## hexagonal Li3P (P6_3/mmc, #194), (0001) biaxial strain, ε = +1%
CHGNet 0.3.0 (machine-learned potential) results
volume per atom: 15 Å^3/atom
lab value: unstrained Li3P (P63/mmc): volume 14.63 Å³/atom (167 K, diffraction)

## ordered Ge0.25Si0.75 (P3m1, #156)
PET-OMat-S (machine-learned potential) results
volume per atom: 21 Å^3/atom

## Ti2P2As3I3 (Cm, #8)
PBE+D3(BJ) results
volume per atom: 24 Å^3/atom

## ordered Ba0.5Sr0.5Hf0.5Zr0.5O3 (Pmmm, #47), +0.5% uniaxial deformation along [001]
DFT-PBEsol results
volume per atom: 14 Å^3/atom

## AlBNSb (R3m)
PET-MAD-S 1.6 (machine-learned potential) results
volume per atom: 15 Å^3/atom

## In2Ga4Sb3As3 (P3m1, #156)
DFT-PBE results
volume per atom: 29 Å^3/atom

## Ca2TiVO6 (P4/mmm, #123)
DFT-PBEsol results
remark: doubtful
volume per atom: 11 Å^3/atom

## GeO2 (Ima2, #46)
DFT-PBEsol results
volume per atom: 19 Å^3/atom
lab value: GeO2 (P42/mnm): volume 9.23 Å³/atom (diffraction)

## Nb3Cr2In4 (P6_3/mcm, #193)
DFT-PBE results
volume per atom: 19 Å^3/atom

## ordered In0.5Al0.5GaSe3 (Cm, #8)
MACE-MPA-0 (machine-learned potential) results
volume per atom: 25 Å^3/atom

## ordered TaSi0.5Ge0.5 (Pmmm, #47)
DFT (r2SCAN) results
volume per atom: 16 Å^3/atom

## RuCo2PdSi8 (Pmmm)
r2SCAN+rVV10 results
volume per atom: 14 Å^3/atom